S8Sn3Zr (R-3m) | PBE0@PBE | calculated smallest direct gap: 2.275 eV
WSSe (Cm) | GW (G₀W₀@PBE) | calculated smallest direct gap: 1.814 eV [experimental value: WSSe (alloy, P63/mmc): optical gap 1.77 eV (1 layer, micro-photoluminescence peak)]
Al3B5N8 (Cm), +1% uniaxial strain along [100] | HSE06@PBE | calculated smallest direct gap: 4.705 eV
AlKO6Zr2 (Amm2) | HSE06@PBE | calculated smallest direct gap: 5.130 eV
SnGe3Se4 (Pm), +3% biaxial strain in the (001) plane | PBE0 | calculated smallest direct gap: 2.052 eV
GaIn3SSe3 (P3m1), -0.8% isotropic strain within the (0001) plane | GW (G₀W₀@PBEsol) | calculated smallest direct gap: 1.168 eV
BaHg2Si2Se7 (Pc), +1% biaxial strain in the (001) plane | HSE06@PBE | calculated smallest direct gap: 1.880 eV
BaO6PbZr2 (Cm) | GGA-PBEsol | calculated smallest direct gap: 3.765 eV
Cu3TeS3Cl (R3m), +1.6% biaxial strain in the (0001) plane, other dimensions held | HSE06 | calculated smallest direct gap: 1.822 eV
GaAl2AsSb2 (Imm2) | HSE06@PBE | calculated smallest direct gap: 1.201 eV
GeSb2SeTe3, 2D sheet | HSE06 | calculated smallest direct gap: 1.127 eV
marcasite ferrous disulfide, +1% isotropic strain within the (001) plane | r²SCAN | calculated smallest direct gap: 1.627 eV